* α-magnesium dichloride (#166): PET-OMat-S+D3(BJ) (machine-learned potential) volume 22.0 Å³ per atom [lab value: volume 21.88 Å³/atom (diffraction)]
* TaNbCN (#156): GGA-PBE density of states within about 0.4 eV of the Fermi level 0.506 states/eV per atom, energy relative to the Imm2 order -0.115 meV/atom